Simulation summary

We ran r2SCAN+D3 on orthorhombic perovskite NaMnF3 and found that its formation energy from the elements is -2.95 eV atom⁻¹. When defect chalcopyrite HgGa2S4 is calculated with r2SCAN+D4, the formation energy from the elements is -0.68 eV atom⁻¹. When FeB-type MnB (Pnma) (on the r2SCAN structure) is calculated with RPA (remark: from α-Mn), the formation energy from the elements is -0.44 eV atom⁻¹. In the lab, it shows a formation enthalpy of -75.3 kJ/mol (orthorhombic, 298.15 K). We ran PBE on h-YInO3 and found that its formation energy from the elements is -2.56 eV atom⁻¹. We ran SCAN on CeSi (Pnma, #62) and found that its formation energy from the elements is -0.69 eV atom⁻¹. When alpha-ZrSi (Pnma) is calculated with PBE0, the formation energy from the elements is -1.04 eV atom⁻¹. When it is measured, the formation enthalpy is -37 kcal/mol, or -0.802 eV/atom (FeB type, 298 K). When AlB2-type HfB2 (P6/mmm) is calculated with PBEsol, the formation energy from the elements is -1.08 eV atom⁻¹. As measured, it has a formation enthalpy of -335.98 kJ/mol (AlB2 type, 298 K). We ran BLYP on B33 HfPt (Cmcm, #63) and found that its formation energy from the elements is -1.21 eV atom⁻¹. In the lab, it shows a formation enthalpy of -1.171 eV/atom (experimental value quoted from Gachon et al.).